Simulation summary

At the r²SCAN level, Ag7F12Mg (R-3) shows a cell volume per atom of 20.3 Å^3/atom.

At the r²SCAN level, AlPt2Ti (Pmmn) shows a cell volume per atom of 15.0 Å^3/atom.

At the r²SCAN level, CdF8Na6 (Fm-3m) shows a cell volume per atom of 13.4 Å^3/atom.

At the r²SCAN level, Hf2VRh (P4/mmm) shows a cell volume per atom of 17.8 Å^3/atom.

When BaNdSn2S6 (Pmc21) is measured, the volume is 23.46 Å³/atom (153 K, diffraction). According to r²SCAN, BaNdSn2S6 (Pmc21) has a cell volume per atom of 24.4 Å^3/atom.

According to r²SCAN, As2CaRh4 (P4_2/mnm) has a cell volume per atom of 16.2 Å^3/atom.

According to r²SCAN, La2IrZn3Ge4 (P-4m2) has a cell volume per atom of 19.4 Å^3/atom.

At the r²SCAN+rVV10 level, Br10RuY6 (P-1) shows a cell volume per atom of 30.7 Å^3/atom.

According to r²SCAN, CFY2 (P2/m) has a cell volume per atom of 18.1 Å^3/atom.

According to r²SCAN+rVV10, Ag2BaGaTe4 (I-42m) has a cell volume per atom of 31.1 Å^3/atom.

At the r²SCAN level, Co3FeGa2 (P-3m1) shows a cell volume per atom of 11.6 Å^3/atom.

According to r²SCAN, Ir3NbY2 (P6_3/mmc) has a cell volume per atom of 18.7 Å^3/atom.

According to r²SCAN, Ga2MgMn (P4/mmm) has a cell volume per atom of 16.2 Å^3/atom.

According to r²SCAN, Ga4Rh5Sc (P4/mmm) has a cell volume per atom of 14.1 Å^3/atom.

At the r²SCAN+rVV10 level, C20H20AgF6N4Sb (I-4) shows a cell volume per atom of 10.7 Å^3/atom.

At the r²SCAN+rVV10 level, BaCaCdSe3 (Cmcm) shows a cell volume per atom of 28.4 Å^3/atom.

According to r²SCAN, CrRh2S4 (P4_122) has a cell volume per atom of 17.1 Å^3/atom.

According to r²SCAN, F5KPb2 (Cmcm) has a cell volume per atom of 23.3 Å^3/atom.

According to r²SCAN, Cu3Ni (Fm-3m) has a cell volume per atom of 11.2 Å^3/atom.

At the r²SCAN level, BaPtPuS3 (Cmcm) shows a cell volume per atom of 23.4 Å^3/atom.

At the r²SCAN+rVV10 level, Br3ClPu (Imma) shows a cell volume per atom of 33.1 Å^3/atom.

According to r²SCAN, BiRh2Si (Pmc2_1) has a cell volume per atom of 17.6 Å^3/atom.

At the r²SCAN level, ZrTi2Al5 (I4/mmm) shows a cell volume per atom of 16.6 Å^3/atom.

According to r²SCAN, AsGeNi (Pmn2_1) has a cell volume per atom of 15.6 Å^3/atom.